{"compound": "BeSSeTeZn₂", "space_group": "Cm", "method": "DD-RSH-CAM", "computed E_gap [eV]": 2.9}
{"compound": "K2ZrRuO6", "space_group": "Fm-3m", "method": "rev-vdW-DF2+SOC", "computed E_gap [eV]": 0.0}
{"compound": "manganese vanadium selenide MnV₃Se₈", "space_group": "P3̄m1", "method": "PBEsol+DMFT", "computed E_gap [eV]": 0.0}
{"compound": "CSiTa₄", "space_group": "P2/m", "method": "r2SCAN meta-GGA", "computed E_gap [eV]": 0.0}
{"compound": "GeNi₂Si₅Sr₂", "space_group": "Amm2", "method": "BEEF-vdW", "computed E_gap [eV]": 0.0}
{"compound": "intermetallic IrAu₃", "space_group": "I4/mmm", "system": "lattice fixed to that of IrPt₃", "method": "HSE06 hybrid DFT", "computed E_gap [eV]": 0.0}
{"compound": "magnesium zinc oxide Mg₆ZnO₇", "space_group": "I4/mmm", "method": "mBJ", "computed E_gap [eV]": 4.7}
{"compound": "pyrite-type magnesium peroxide", "method": "DD-r2SCANH", "computed E_gap [eV]": 8.4, "measured": "MgO2 (Pa-3): optical gap = 4.41 eV (nanostructure, UV-Vis absorption)"}
{"compound": "SrLa2Zn3", "space_group": "P4/mmm", "method": "N12", "computed E_gap [eV]": 0.0}
{"compound": "lithium copper phosphide LiCuP₂", "space_group": "C2/m", "system": "lattice fixed to that of LiAuP₂", "method": "sX-LDA", "computed E_gap [eV]": 0.3}
{"compound": "indium tungsten nitride InWN₃", "space_group": "R3c", "method": "DD-r2SCANH", "computed E_gap [eV]": 2.5}
{"compound": "intermetallic Ti₂WRh₃", "space_group": "P4/mmm", "method": "HSE06 hybrid DFT", "computed E_gap [eV]": 0.0}
{"compound": "In₂S₂Se", "space_group": "Imm2", "method": "HSE06 hybrid DFT", "computed E_gap [eV]": 1.2}
{"compound": "Ga₅P₄Sb", "space_group": "R3m", "method": "vdW-DF-C09", "computed E_gap [eV]": 0.0}
{"compound": "Mg₃S₃SeZn", "space_group": "Pmm2", "method": "HSE06 hybrid DFT", "computed E_gap [eV]": 3.6}
{"compound": "Hg₄MgSSeTe₃", "space_group": "Cm", "method": "HISS", "computed E_gap [eV]": 0.6}
{"compound": "Al₄As₄MgSe", "space_group": "R3m", "method": "HSE06 hybrid DFT", "computed E_gap [eV]": 2.0}
{"compound": "indium aluminum nitride In₄AlN₅", "space_group": "R3m", "system": "-4.5% strain along the [11̄00] axis, no transverse cell relaxation", "method": "r2SCAN meta-GGA", "computed E_gap [eV]": 0.2}
{"compound": "intermetallic LaAg₂Al₂", "space_group": "I4/mmm", "method": "HSE06 hybrid DFT", "computed E_gap [eV]": 0.0}
{"compound": "calcium cadmium sulfide Ca₂CdS₃", "space_group": "Immm", "method": "HISS", "computed E_gap [eV]": 1.9}
{"compound": "copper aluminum sulfide Cu₃AlS₄", "space_group": "I4̄2m", "method": "r2SCAN meta-GGA", "computed E_gap [eV]": 0.0}
{"compound": "nickel germanide (NiGe)", "space_group": "Pmmn", "method": "SCAN+rVV10", "computed E_gap [eV]": 0.0}
{"compound": "Cs₂FI₃V", "space_group": "Immm", "method": "HISS", "computed E_gap [eV]": 4.1}
{"compound": "KMnTe2", "space_group": "I-4m2", "method": "HSE06 hybrid DFT", "computed E_gap [eV]": 0.0}
{"compound": "A15 Cr₃Pt", "system": "pressurized to 6 GPa", "method": "HSE06 hybrid DFT", "computed E_gap [eV]": 0.0}
{"compound": "platinum palladium selenide PtPdSe₄", "space_group": "C2/m", "system": "biaxially strained by +0.75% in the (100) plane", "method": "HSE06+D3(BJ)", "computed E_gap [eV]": 0.0}
{"compound": "cesium rubidium silver antimonide CsRbAgSb", "space_group": "Ama2", "system": "biaxially strained by -1.5% in the (001) plane", "method": "GW (G₀W₀@HSE06)", "computed E_gap [eV]": 2.2}
{"compound": "CsMgN₃O₆", "space_group": "R3", "method": "PBE0", "computed E_gap [eV]": 5.5}
{"compound": "zirconium ruthenium silicide ZrRu₂Si", "space_group": "Fm3̄m", "method": "HSE06 hybrid DFT", "computed E_gap [eV]": 0.9}
{"compound": "cesium potassium titanium fluoride CsKTiF₆", "space_group": "P312", "method": "HSE06 hybrid DFT", "computed E_gap [eV]": 7.2}
{"compound": "magnesium mercury zinc telluride Mg₂HgZn₂Te₅", "space_group": "R3m", "method": "DFT-LDA", "computed E_gap [eV]": 0.7}
{"compound": "calcium zinc phosphide CaZn₂P", "space_group": "Cm", "method": "HISS", "computed E_gap [eV]": 0.0}